DFT (PBE) gives KCuCrN2 [P-4m2, No. 115] (at the lattice parameters of KCuWN2) a mean nearest-neighbor separation of 2.214 Å and an average nearest-neighbor distance at the 4-coordinate Cr site of 2.036 Å.
PBE+D3(BJ) gives a 2D sheet of SnS2 a lowest q = 0 optical phonon frequency ν_opt (minus sign if imaginary) of 192.8 cm⁻¹.
TPSS gives CuSe [Cmcm, No. 63] a theoretical electronic band gap of 0.00 eV.
DFT (PBE) gives A-type Y2O3 [P-3m1, No. 164] a volume per atom of 13.8 Å^3/atom. Measurements on Y2O3 (Ia-3) find a volume of 14.81 Å³/atom (diffraction).
HSE06 hybrid DFT predicts that HgZnS2 [P3m1, No. 156] has a theoretical electronic band gap of 1.52 eV.
SevenNet-0 (machine-learned potential) gives KSnI2Br [P4/mmm, No. 123] a volume per atom of 45.1 Å^3/atom.
r2SCAN meta-GGA predicts that PtPdTe4 [P21/c, No. 14] has a shortest Te–neighbor distance in the first coordination shell of 2.727 Å and a longest Te bond length in the first coordination shell of 3.062 Å.
DFT-LDA predicts that GeHf2N4 [P21/m, No. 11] (remark: doubtful) has a directionally averaged hole effective mass (harmonic mean) of 1.269 m_e.
PBE+D3 gives La [Im-3m, No. 229] a volume per atom of 36.8 Å^3/atom. As measured, La (Fm-3m) has a volume of 37.03 Å³/atom (diffraction).
DFT-LDA predicts that ZnGeS3 [R3m, No. 160] has a theoretical electronic band gap of 0.00 eV.
DFT (PBEsol) predicts that PbSi7C5Ge3 [Pm, No. 6] has a volume per atom of 14.4 Å^3/atom.
SevenNet-l3i5 (machine-learned potential) predicts that Cu2InGaO4 [P-3m1, No. 164] has a volume per atom of 12.7 Å^3/atom.